First-principles data

YBiO4 [I41/amd] was studied in HSE06@PBE, where its calculated lowest direct bandgap equals 2.362 eV.
Within PBE0@PBE, monoclinic ordered Hf0.5Zr0.5S2 [P2/m, no. 10] (under biaxial strain of -2% in the (100) plane) is found to have a calculated lowest direct bandgap of 2.414 eV.
Within GW (G0W0@LDA), trigonal calcium zinc phosphide CaZn2P2 [P-3m1, no. 164] (under biaxial strain of +3% in the (10-10) plane) is found to have a calculated lowest direct bandgap of 1.690 eV.
Within DFT (PBE), a sheet of SnMgO2 (on the lattice of SnCdO2) is found to have a calculated lowest direct bandgap of 3.123 eV.
hexagonal ordered AlSe0.5S0.5 [P-6m2, no. 187] (under biaxial strain of +0.75% in the (0001) plane) was studied in HSE06@PBE, where its calculated lowest direct bandgap equals 3.105 eV.
rhombohedral ordered BiSbS1.5Se1.5 [R3m, no. 160] (at p = 2 GPa) was studied in HSE03, where its calculated lowest direct bandgap equals 0.435 eV.
In experiments on InBr (Cmcm), the smallest direct gap is 2.33 eV (2 K, polarised reflection). cubic indium bromide InBr [Pm-3m, no. 221] was studied in GW (G0W0@PBE), where its calculated lowest direct bandgap equals 1.892 eV.
Within PBEsol0, α-Ge is found to have a calculated lowest direct bandgap of 0.722 eV.
hexagonal indium aluminum selenide InAlSe3 [P63/mmc, no. 194] (at p = 6 GPa) was studied in GW (G0W0@PBE) (remark: doubtful: the step to a band edge, which was taken from another method's bands, may not hold here), where its calculated lowest direct bandgap equals 0.830 eV.
Within HSE06@PBE, K2Hg3Ge2S8 [C2] (-1.5% uniaxial strain along [100]) is found to have a calculated lowest direct bandgap of 3.026 eV.
Within GW (G0W0@PBE), RuFe3Si4 [R3] (+1% biaxial strain in the (0001) plane, other dimensions held) (remark: doubtful: the step to a band edge, which was taken from another method's bands, may not hold here) is found to have a calculated lowest direct bandgap of 0.212 eV.
tetragonal ordered ZnS0.25Se0.25Te0.5 [P-42m, no. 111] was studied in r²SCAN0, where its calculated lowest direct bandgap equals 2.866 eV.
trigonal gallium yttrium oxide GaYO3 [P3m1, no. 156] was studied in HSE06@PBE, where its calculated lowest direct bandgap equals 2.925 eV.
Within DFT (PBEsol), monoclinic ordered Sc0.6Ga0.4N [C2/m, no. 12] (under biaxial strain of -0.75% in the (001) plane) is found to have a calculated lowest direct bandgap of 1.403 eV.
A two-dimensional structure of lead sulfide PbS was studied in DFT (r2SCAN), where its calculated lowest direct bandgap equals 2.119 eV.
Within HSE06@PBE, tetragonal ordered Zr0.5Hf0.5O2 [P-4m2, no. 115] is found to have a calculated lowest direct bandgap of 6.450 eV.
Within HSE06@PBE, monoclinic ordered CdSnS1.5Se0.5 [Cm, no. 8] is found to have a calculated lowest direct bandgap of 1.047 eV.
Within DFT (LDA), a two-dimensional structure of BiSb3S6 (+2% in-plane uniaxial strain perpendicular to the shortest lattice vector, other dimensions fixed) is found to have a calculated lowest direct bandgap of 1.440 eV.
Within HSE06@PBE, tetragonal ordered Sr0.5Ba0.5ZrO3 [P4/mmm, no. 123] is found to have a calculated lowest direct bandgap of 5.445 eV.
orthorhombic ordered W0.5Mo0.5S0.5Se1.5 [Pmn21, no. 31] (under biaxial strain of +1% in the (010) plane) was studied in GFN1-xTB (tight binding), where its calculated lowest direct bandgap equals 0.800 eV.
Within GFN1-xTB (tight binding), a two-dimensional structure of tin platinum selenide SnPt4Se10 is found to have a calculated lowest direct bandgap of 1.200 eV.
Experiment gives unstrained PbTe (rocksalt, Fm-3m) a smallest direct gap of 0.32 eV (300 K). rocksalt PbTe (under biaxial strain of -1.5% in the (110) plane) was studied in GW (G0W0@PBE), where its calculated lowest direct bandgap equals 1.077 eV.
Within HSE06@PBE, trigonal calcium magnesium antimonide CaMg2Sb2 [P-3m1, no. 164] (under biaxial strain of -1.5% in the (0001) plane) is found to have a calculated lowest direct bandgap of 2.338 eV.
Within RPBE, tetragonal ordered InP0.5As0.5 [P-4m2, no. 115] (remark: doubtful: the gap is so narrow that the bands may be crossed or inverted) is found to have a calculated lowest direct bandgap of 0.017 eV.